DFT results

At the PBE level, CsCuS6 (P-1) shows a formation enthalpy of -0.3 eV atom⁻¹.
As measured, IrSb3 (Im-3) has a formation enthalpy of -182 kJ/mol, or -0.4716 eV/atom (powder, high-temperature direct synthesis calorimetry). At the HSE06+D3 level, IrSb₃ (Im3̄, cubic) shows a formation enthalpy of -0.5 eV atom⁻¹.
At the r2SCAN0 level, cubic F₃KZn shows a formation enthalpy of -2.9 eV atom⁻¹.
In experiments on Na3Sb (P63/mmc), the formation enthalpy is -197.6 kJ/mol, or -0.512 eV/atom. At the PBE level, hexagonal Na₃Sb shows a formation enthalpy of -0.4 eV atom⁻¹.
At the BEEF-vdW level, PbVO2(SeO3)F (Pbca) shows a formation enthalpy of -1.7 eV atom⁻¹.
At the OFR2 level, S₁₁Ta₂Tl₄ (P1̄, triclinic) shows a formation enthalpy of -0.6 eV atom⁻¹.
When MgMoO4 (monoclinic, C2/m) is measured, the formation enthalpy is -1400.4 kJ/mol (298 K). According to PBE0, wolframite-type MgMoO4 (P2/c) has a formation enthalpy of -2.3 eV atom⁻¹.
At the r2SCAN level, As₂BaMn₂ (I4/mmm, tetragonal) shows a formation enthalpy of -1.0 eV atom⁻¹.
Measurements on C2La (I4/mmm) find a formation enthalpy of -17 kcal/mol (298 K). At the r2SCAN+rVV10 level, alpha-C₂La shows a formation enthalpy of -0.3 eV atom⁻¹.
When Ag7AsS6 (P213) is measured, the formation enthalpy is -201 kJ/mol (by electromotive force measurements). According to BLYP, argyrodite-type Ag₇AsS₆ (remark: it relaxed far from the starting structure) has a formation enthalpy of -0.1 eV atom⁻¹.
According to PBE, PbO-type FeTe has a formation enthalpy of -0.1 eV atom⁻¹.
At the r2SCAN, corrected for spin-orbit coupling level, rock-salt OU shows a formation enthalpy of -2.6 eV atom⁻¹.